[DFT (r2SCAN)] Sn2ZnCdAs4 (I-4): formation energy from the elements = -0.22 eV/atom
[DFT (r2SCAN)] delta′-dititanium nitride: formation energy from the elements = -1.45 eV/atom [expt.: Ti2N (P42/mnm): formation enthalpy -397.4 kJ/mol (handbook value quoted as experimental)]